DFT results

Q: What does Stillinger-Weber (force field) give for ZnCdSeTe (Pmm2)?
A: The volume is 28.0 Å³ per atom.

Task: estimate the rev-vdW-DF2 result for SiI4 (P-43m).
Answer: volume 43.3 Å³ per atom
As measured, SiI4 (Pa-3) has a volume of 42.98 Å³/atom (diffraction).

Q: What does PBE+D3(BJ) give for GaInS2 (R3m) (+2% biaxial strain in the (0001) plane)?
A: The volume is 24.3 Å³ per atom.

Q: What does DFT-PBE give for sibirskite (CaHBO3) (-1% biaxial strain in the (001) plane)?
A: The volume is 10.9 Å³ per atom.
When unstrained CaHBO3 (P21/c) is measured, the volume is 10.61 Å³/atom (diffraction).

Task: estimate the PBE+U result for VSrF7 (P2_1/m).
Answer: volume 13.1 Å³ per atom

Q: What does optB88-vdW give for In4Se3S (P3m1) (P3m1 order with 17% unlike pairs)?
A: The volume is 30.0 Å³ per atom.

Task: estimate the DFT-PBEsol result for SnZrSrBaO6 (F-43m).
Answer: volume 14.0 Å³ per atom

Q: What does PET-OMAD-S (machine-learned potential) give for Ag3Zn3AsP2 (P-6)?
A: The volume is 16.7 Å³ per atom.

Q: What does DFT-PBE give for HgBaSe2 (R-3m)?
A: The volume is 45.6 Å³ per atom.
In experiments on HgBaSe2 (Pmc21), the volume is 30.76 Å³/atom (153 K, diffraction).

Q: What does SevenNet-l3i5 (machine-learned potential) give for post-perovskite IrCaO3 (+1.6% biaxial strain in the (001) plane)?
A: The volume is 11.9 Å³ per atom.
As measured, unstrained IrCaO3 (Cmcm) has a volume of 11.34 Å³/atom (diffraction).

Task: estimate the DFT (LDA) result for MoGeSi (I4mm) (+1.5% biaxial strain in the (001) plane).
Answer: volume 14.2 Å³ per atom

Q: What does rev-vdW-DF2 give for Mo4SeTe7 (P3m1) (-0.5% uniaxial strain along [1-100])?
A: The volume is 24.9 Å³ per atom.